DFT results

Meep, on r2SCAN gives NiAs-type scandium monotelluride a polarization extinction ratio (PER) of the wire grid at 365 nm of 16.4 dB and a wire-grid transmission for the passed polarisation at 365 nm of 71 %.
r2SCAN gives a (312̄) slab of Dy₂RhGa₃ [No. 8] a surface energy σ of 1.24 J m-2.
r2SCAN predicts that Cu₂BeGeS₄ [No. 82] (temperature: 300) has a κ_L along c at 300 K (r2SCAN-BTE) of 8.23 W/m-K.
HSE06 predicts that YGeTe₃ [No. 148] has a computed VBM–CBM gap of 1.37 eV.
r2SCAN gives W₂CuAl₅ [No. 123] a crystallographic density D_x of 8.10 g/cm^3, a formation energy with respect to competing phases of 30 meV atom⁻¹ and a density of states at the Fermi level of 0.09 per eV per atom.
r2SCAN+rVV10 gives rubidium polyphosphate [No. 14] an E_f of -2.49 eV/atom. Experiment gives it a formation enthalpy of -1237 kJ/mol, or -2.565 eV/atom (298.15 K, National Bureau of Standards evaluation of decomposition pressures).
Boltzmann equation in the hybrid HSE06, with B's mass set to 40 predicts that AlBN₂ [No. 26] (temperature: 300, mass of: B, mass: 40.0) has a ⟨κ_l⟩ (300 K, BTE, HSE06, one element assigned a different mass) of 49.15 W/m-K, a lattice thermal conductivity along the most conductive direction at 300 K from the Boltzmann transport equation (HSE06, atomic mass of one element changed) of 54.53 W/m-K, a lattice thermal conductivity along the least conductive direction at 300 K (BTE, HSE06, atomic mass of one element changed) of 40.07 W/m-K, a κ_L,max/κ_L,min at 300 K (HSE06 phonon BTE, mass of one element altered) of 1.36, an average isotopically pure lattice thermal conductivity at 300 K (BTE, HSE06, atomic mass of one element changed) of 52.07 W/m-K and a mean frequency-normalised phonon broadening at 300 K from HSE06 Boltzmann transport with one element's atomic mass artificially changed of 0.96 %.
r2SCAN gives a (631) slab of Nb₈Ru [No. 139] a surface energy σ of 2.67 J m-2.
r2SCAN, with HSE06's ε∞ gives SrFeSbO₅ [No. 55] a static dielectric constant ε_0 of 11.4.
r2SCAN gives a (100) slab of NaMg₄Sn₂ [No. 136] a surface energy σ of 0.55 J m-2.
r2SCAN predicts that Ni₄Rh [No. 87] has a crystallographic density D_x of 9.94 g/cm^3, a formation energy with respect to competing phases of -1 meV atom⁻¹, a cohesion energy of 4.79 eV/atom and a density of states at the Fermi level of 1.12 per eV per atom.
r2SCAN gives Pt2NiGe [P4/mmm] a bulk modulus B of 223 GPa.
r2SCAN gives strontium orthoplumbate [No. 55] a lattice thermal conductivity along the a axis at 300 K from the Boltzmann transport equation with r2SCAN of 5.92 W/m-K, a b-axis κ_l at T = 300 K obtained by solving the BTE with the r²SCAN functional of 6.02 W/m-K, a κ_L along c at 300 K (r2SCAN-BTE) of 8.86 W/m-K, a mean free path above which phonons carry half of the heat at 300 K (Boltzmann transport, r²SCAN) of 56.2 nm, an average lattice thermal conductivity κ_L at 300 K without isotope scattering (Boltzmann transport equation, r2SCAN) of 6.95 W/m-K and a four-phonon scattering rate of heat-carrying phonons normalized to their total rate at 300 K (Boltzmann equation, r2SCAN functional) of 5.8 %.
r2SCAN+rVV10 predicts that CdIn₂Se₂S₂ [No. 111] has an E_f of -0.73 eV/atom.
r2SCAN gives Ra3Al3N5 [C2/c] an E_f of -1.07 eV/atom.
G0W0 from r2SCAN predicts that Sc₂GaSi [No. 11] has a τ_e at 2 eV (G₀W₀) of 4.5 fs, a λ_IMFP of electrons at an energy of 2 eV (G0W0) of 1.5 nm, a λ_IMFP of electrons at an energy of 5 eV (G0W0) of 0.4 nm, a G0W0 hole lifetime at 2 eV of 4.5 fs and a G0W0 hole inelastic mean free path at 2 eV of 1.5 nm.
BSE on r2SCAN predicts that zinc molybdenum oxide [No. 13] has a X-ray linear dichroism (XLD) at the oxygen K edge of 4.16 Mb and a Bethe-Salpeter exciton binding energy E_b of the first O 1s absorption peak of 1.5 eV.
r2SCAN predicts that Ba₃SrTa₂O₉ [No. 176] has a G of 39 GPa and a Young's modulus of elasticity of 102 GPa.
r2SCAN predicts that Ba₂ZnN₂ [No. 139] has a crystallographic density D_x of 5.43 g/cm^3, a formation energy with respect to competing phases of -51 meV atom⁻¹ and a cohesion energy of 3.63 eV/atom.
r2SCAN+U gives BaCaV₂O₇ [No. 62] a bulk modulus B of 55 GPa.
HSE06 predicts that TlZn3GaO6 [R3m] has a computed direct band gap of 2.03 eV and a computed E_g (with SOC) of 2.00 eV.
r2SCAN gives MnFeCo6 [Amm2] a bulk modulus B of 191 GPa.
r2SCAN+rVV10 gives Cs2GeTe3 [C2/m] a net magnetic moment μ of 0.00 μB/atom.
r2SCAN predicts that a (151) slab of ScIn₂ [No. 65] has a surface energy σ of 0.97 J m-2.
r2SCAN+rVV10 predicts that GaAl₂N₃ [No. 8] has a maximum acousto-optic figure of merit M_2 for longitudinal waves of 0.91 10⁻¹⁵ s³/kg, a maximum n⁷p²/(ρv) for Brillouin scattering of 34.7 10⁻⁹ m² s/kg, a mean refractive index change per unit pressure of -2.46 10⁻³ per GPa and a largest stress-optical coefficient of 2.52 per TPa.
AMSET without the carriers' screening of phonons (r2SCAN's bands fitted to HSE06's, without spin-orbit coupling) predicts that NaBeSb [P63/mmc] (temperature: 900, bands: hse06, carriers: holes, doping: 19) has a μ_h (AMSET, 900 K) of 19 cm²/(V s), a μ_h (AMSET, 900 K, second-best axis) of 28 cm²/(V s), a fraction of hole scattering due to polar phonons in the pure crystal at 900 K of 89 %, a hole POP scattering rate at 900 K (undoped crystal) of 177.8 per ps, a μ_h (p = 10¹⁹ cm⁻³, 900 K, AMSET) of 17 cm²/(V s) and an AMSET electrical conductivity at 900 K for a hole concentration of 10¹⁹ cm⁻³ of 28 S/cm.
r2SCAN gives Zr2AlN [P63/mmc] a ξ_clean (r²SCAN) of 1817 nm, a λ_L (clean limit) of 57 nm, a r2SCAN product λ⟨ω²⟩ of EPC constant and mean square phonon frequency of 367 meV² and a r2SCAN logarithmically averaged phonon energy ħω_log of 24.4 meV.
r2SCAN gives LaScPd [No. 129] an E_f of -0.61 eV/atom.
BSE on r2SCAN predicts that K2NiF4-type distrontium titanate has a X-ray linear dichroism (XLD) at the oxygen K edge of 1.34 Mb and a Bethe-Salpeter exciton binding energy E_b of the first O 1s absorption peak of 0.3 eV.
r2SCAN+U+rVV10 gives brownmillerite-type Sr₂Fe₂O₅ [No. 46] a G of 58 GPa and a Young's modulus of elasticity of 152 GPa.
DD-r2SCANH gives trimagnesium diborate [No. 58] a DD-r²SCANH direct–fundamental gap difference E_g,dir − E_g of 0.36 eV.
r2SCAN with the gap of HSE06, with independent particles gives strontium gallium tantalate [No. 124] a largest principal value of the long-wavelength refractive index n_∞ of 2.02 and a WDD single-effective-oscillator energy E_o of 9.5 eV.